DFT results

InPt₂Y (Fm3̄m, no. 225)
functional: DFT-r2SCAN
density: 12.76 g/cm^3
atomization energy per atom: 5.46 eV per atom
electronic density of states at the Fermi level N(EF): 0.42 per eV per atom

MgMnO2 (R-3m)
functional: DFT-PBE
formation energy: -1.9 eV per atom

BaIn₅Ni₃ (P6/mmm, no. 191)
functional: DFT-r2SCAN
net magnetic moment μ: 0.0 Bohr magnetons per atom

scandium metaphosphate (ScP₃O₉) (Cc, no. 9)
functional: r2SCAN+rVV10
volume: 13 Å³ per atom
measured: ScP3O9 (I-43d): volume 14.24 Å³/atom (diffraction)